r²SCAN+rVV10 predicts that Cs2LiIrBr6 (P-3m1) has a DOS effective mass md* of the conduction band of 3.9 m_e, a CB effective density of states at room temperature of 2e+20 cm⁻³, a ΔE to next CB of 0.35 eV, a valence-band hole effective mass of 3.1 m_e, a hole DOS effective mass of 6.3 m_e and an effective density of states at the valence band edge at room temperature of 4e+20 cm⁻³.
r²SCAN+rVV10 predicts that C12H17FN2O3 (#2) has a calculated minimum vertical gap between the valence and conduction bands of 3.17 eV.
r2SCAN gives Ca3NiC4 (#12) an unscreened intraband plasma energy of 2.96 eV, a smallest principal value of unscreened ħω_p of 2.32 eV, a lowest plasmon frequency of 4.07 eV, a photon-energy span of the clear window above the plasmon of 0.00 eV, a solar-weighted absorptance of an optically thick sample of 64 % and a T_vis of a 10 nm film of 56 %.
r2SCAN predicts that CuSeO3·2H2O (#19) has a V/N of 10.1 Å³ per atom. As measured, CuSeO3·2H2O (P212121) has a volume of 10.28 Å³/atom (diffraction).
r2SCAN predicts that LaWO4Cl (#62) has a mean Bader basin volume V_Bader of La of 18.6 Å³, a mean Bader basin volume V_Bader of W of 10.1 Å³, a mean Bader basin volume V_Bader of O of 14.0 Å³ and a mean Bader basin volume V_Bader of Cl of 27.5 Å³.
r2SCAN gives Sc3TiCu4 (P4/mmm) a mean Bader basin volume V_Bader of Sc of 11.5 Å³, a mean Bader basin volume V_Bader of Ti of 11.7 Å³ and a mean Bader basin volume V_Bader of Cu of 21.0 Å³.
r2SCAN predicts that Ca2Cu3Ga5 (#115) has a reflectivity for light of wavelength 450 nm of 62 %, a reflectivity for light of wavelength 550 nm of 63 %, a reflectivity for light of wavelength 633 nm of 64 % and a reflectivity for light of wavelength 650 nm of 65 %.
r2SCAN gives Ta4Ru5Al (P4/mmm) a magnetization of 0.052 T and a Fermi-level spin polarization of -20 %.
r2SCAN gives Y2RhAu (#123) an ε2^inter(3 eV) of 7.8 and an ε2^inter(5 eV) of 10.
r2SCAN gives Ni6SiAs (P4/mmm) an E_form of -0.28 eV atom⁻¹.
r²SCAN+U shifted to the HSE06 gap predicts that NiPdTeO6 (P42nm) has an ordinary refractive index at 589 nm of 3.02 and a refractive index for 589 nm light polarised parallel to the c-axis of 3.20.
r2SCAN predicts that TiV6W5 (#71) has an orbital-resolved DOS at EF for Ti 3d (eV⁻¹ per Ti atom) of 1.33, an orbital-resolved DOS at EF for V 3d (eV⁻¹ per V atom) of 0.97 and an orbital-resolved DOS at EF for W 5d (eV⁻¹ per W atom) of 0.50.
r²SCAN+rVV10 shifted to the HSE06 gap gives C10H8CuN2O6PV (P-1) a 589 nm refractive index along an indicatrix axis inclined at 50° to a of 1.64, a refractive index at 589 nm for light polarized at 27° to b of 1.93 and a 589 nm refractive index along an indicatrix axis inclined at 41° to a of 2.02.
r2SCAN gives Ni8Ga2Si (#12) a Re εr at 633 nm wavelength of -8.8 and an Im(ε) at 633 nm of 17.
r²SCAN + spin-orbit coupling gives CoNi (Cm) a magnetocrystalline anisotropy K of 0.80 MJ/m³, a magnetocrystalline anisotropy (MCA) of 0.053 meV per magnetic atom, a magnetic anisotropy field HK of 1.4 T, a magnetic hardness parameter κ of 0.70, a theoretical limit of the magnetic energy product (BH)_max of 407 kJ/m³ and a spin magnetization μ₀M of 1.43 T. Measurements on Co0.5Ni0.5 (alloy, Fm-3m) find a magnetic anisotropy constant of -0.0108 MJ/m³ (293 K, K1; composition in %) and a saturation moment per atom of 1.14 μB.
r2SCAN predicts that CoNiZnGa (F-43m) has an ε2^inter(3 eV) of 8.0 and an ε2^inter(5 eV) of 10.
HSE06 gives LiHo3Ge2O8F2 (#15) (remark: 4f levels left out) a calculated minimum vertical gap between the valence and conduction bands of 6.18 eV.
r2SCAN gives V5W4Mn (#123) a Bader partial charge averaged over V sites of 0.71 e, a Bader partial charge averaged over W sites of -0.77 e and a Bader partial charge averaged over Mn sites of -0.46 e.
r2SCAN predicts that LaThTaN4 (#107) has an E_form of -1.67 eV atom⁻¹.
r2SCAN gives Dy4RhCd (F-43m) an ε2^inter(0.5 eV) of 72, an ε2^inter(0.75 eV) of 46, an ε2^inter(1 eV) of 38, an ε2^inter(1.25 eV) of 36, an ε2^inter(1.5 eV) of 21 and an ε2^inter(2 eV) of 19.
r2SCAN gives Ag3Bi4O12 (#204) a Re εr at 633 nm wavelength of 1.8 and an Im(ε) at 633 nm of 5.5.
r²SCAN+rVV10 predicts that AsOF3 (#1) has a CBM effective mass of 0.73 m_e.
r2SCAN gives Tb2O2Te (#139) a mean Bader basin volume V_Bader of Tb of 15.4 Å³, a mean Bader basin volume V_Bader of O of 12.8 Å³ and a mean Bader basin volume V_Bader of Te of 40.4 Å³.
r2SCAN predicts that AlSiP (R3m) has a DOS effective mass md* of the conduction band of 1.8 m_e, a CB effective density of states at room temperature of 5.8e+19 cm⁻³, a ΔE to next CB of 0.23 eV, a valence-band hole effective mass of 0.56 m_e, a hole DOS effective mass of 1.1 m_e and an effective density of states at the valence band edge at room temperature of 2.7e+19 cm⁻³.